DFT results

crystal	symmetry	method	remark	result	measured
SrYAgS3	C2/m, #12	HSE06 + SOC	-	intrinsic σ/τ at 900 K 8.5e-05 ×10¹⁸ per Ω m s	-
CsCl-type KF	-	DFT-r2SCAN	without LO-TO splitting	highest phonon wavenumber at q = 0 (without LO–TO splitting) 164 cm-1	KF (Fm-3m): highest zone-centre phonon = 185.8 cm⁻¹